First-principles data

Calculations on Ba2Te2SeS (P1, triclinic) (+2.4% biaxial strain in the (001) plane, other dimensions held) with evGW0@r²SCAN yield a theoretical VBM–CBM gap of 2.16 eV.
Calculations on D022 VNi3 (I4/mmm, tetragonal) (+2.25% shear strain between [100] and [001]) with optB88-vdW yield a theoretical VBM–CBM gap of 0.00 eV.
With r²SCAN, we obtain for Na4BaAs2 (R-3m, rhombohedral) a theoretical VBM–CBM gap of 1.14 eV.
With HSE06, we obtain for Mg5In (P-62m, hexagonal) a theoretical VBM–CBM gap of 0.00 eV.
With OFR2, we obtain for HfRhNiCu (Pmmm, orthorhombic) a theoretical VBM–CBM gap of 0.00 eV.
Calculations on BeH2 (I-42d, tetragonal) (-2.4% uniaxial strain along [100]) with mBJ yield a theoretical VBM–CBM gap of 6.72 eV.
With TASK, we obtain for AlSiCN (P3m1) a theoretical VBM–CBM gap of 4.46 eV.
Calculations on MgNiO2 (I41/amd, tetragonal) (+2% biaxial strain in the (001) plane, other dimensions held) with HSE06 (remark: not the ground state) yield a theoretical VBM–CBM gap of 3.61 eV.
With LMBJ, we obtain for MgZnO2 (P-6m2) (+1% biaxial strain in the (10-10) plane) a theoretical VBM–CBM gap of 3.49 eV. As measured, Mg0.5Zn0.5O (alloy) has a band gap of 4.5 eV (film).
With GW (G0W0 from PBEsol), we obtain for Mg2STe (I-42d) a theoretical VBM–CBM gap of 3.74 eV.
With DD-PBE0, we obtain for KCaBiI6 (P312, trigonal) a theoretical VBM–CBM gap of 4.35 eV.
Calculations on MoV (Pm-3m, cubic) with PBEsol+DMFT yield a theoretical VBM–CBM gap of 0.00 eV.
Calculations on MgSnP2 (I-42d, tetragonal) with HISS yield a theoretical VBM–CBM gap of 2.57 eV.
With r²SCAN, we obtain for ordered CaSe0.25Te0.75 (Cmmm, orthorhombic) (+3% uniaxial strain along [010], other dimensions held) a theoretical VBM–CBM gap of 2.02 eV.
Calculations on Ag4Si (Im-3m, cubic) with LDA yield a theoretical VBM–CBM gap of 0.00 eV.
With HSE12, we obtain for Co6Zn3Si2Ge (Cmmm, orthorhombic) a theoretical VBM–CBM gap of 0.00 eV.
With HSE06, we obtain for NbMo2Se2Te4 (P3m1, trigonal) (at 1.5 GPa) a theoretical VBM–CBM gap of 0.00 eV.
With HSE06, we obtain for Ba2CuAgO8 (P1, triclinic) a theoretical VBM–CBM gap of 2.25 eV.
With r²SCAN+D3(BJ)-ATM, we obtain for ZrRhPdAl (F-43m) a theoretical VBM–CBM gap of 0.00 eV.
With HSE06, we obtain for Ca4Zn (I4/m, tetragonal) (on the lattice of Sr4Zn) a theoretical VBM–CBM gap of 0.00 eV.
With HSE06, we obtain for TiVRuC (P-3m1, trigonal) a theoretical VBM–CBM gap of 0.00 eV.
Calculations on Zr2Ir (I4/mcm, tetragonal) (+4.5% shear strain between [100] and [001]) with LDA yield a theoretical VBM–CBM gap of 0.00 eV. Experiment gives unstrained Zr2Ir (I4/mcm) a band gap of 0 eV (a metal, no gap).
With HSE12s, we obtain for CuInGeS4 (I-4, tetragonal) (on the lattice of CuInSiS4) a theoretical VBM–CBM gap of 2.72 eV.
Calculations on Al3GaP2AsSb (Pmm2, orthorhombic) with r²SCAN yield a theoretical VBM–CBM gap of 0.95 eV.
With r²SCAN, we obtain for CdHg3ZnSe5 (Imm2) (at 8 GPa) a theoretical VBM–CBM gap of 0.23 eV.
With HSE06, we obtain for SrCa3Te3S (Amm2, orthorhombic) a theoretical VBM–CBM gap of 2.28 eV.
Calculations on chalcopyrite ZnSnAs2 (I-42d) (+1% biaxial strain in the (001) plane, other dimensions held) with HSE12s yield a theoretical VBM–CBM gap of 0.71 eV. Experiment gives unstrained ZnSnAs2 (I-42d) a band gap of 0.7 eV (polycrystal, thermal gap from Arrhenius slope of high-temperature conductivity).
With DSH, we obtain for GaAl2N3 (C222, orthorhombic) a theoretical VBM–CBM gap of 5.19 eV. As measured, GaAl2N3 (alloy, P63mc) has a band gap of 4.87 eV (film, optical transmittance and reflectance).
With r²SCANh, we obtain for Fr2Ga2As2O (C2/m, monoclinic) a theoretical VBM–CBM gap of 1.69 eV.
With DD-r²SCANH, we obtain for AgInSnTe4 (I-4, tetragonal) a theoretical VBM–CBM gap of 1.38 eV.
With r²SCAN+SOC, we obtain for TiZrSb (I4/mmm, tetragonal) a theoretical VBM–CBM gap of 0.00 eV.
Calculations on Li3SbS4 (P-43m, cubic) (+1% biaxial strain in the (001) plane) with HSE06 yield a theoretical VBM–CBM gap of 2.27 eV.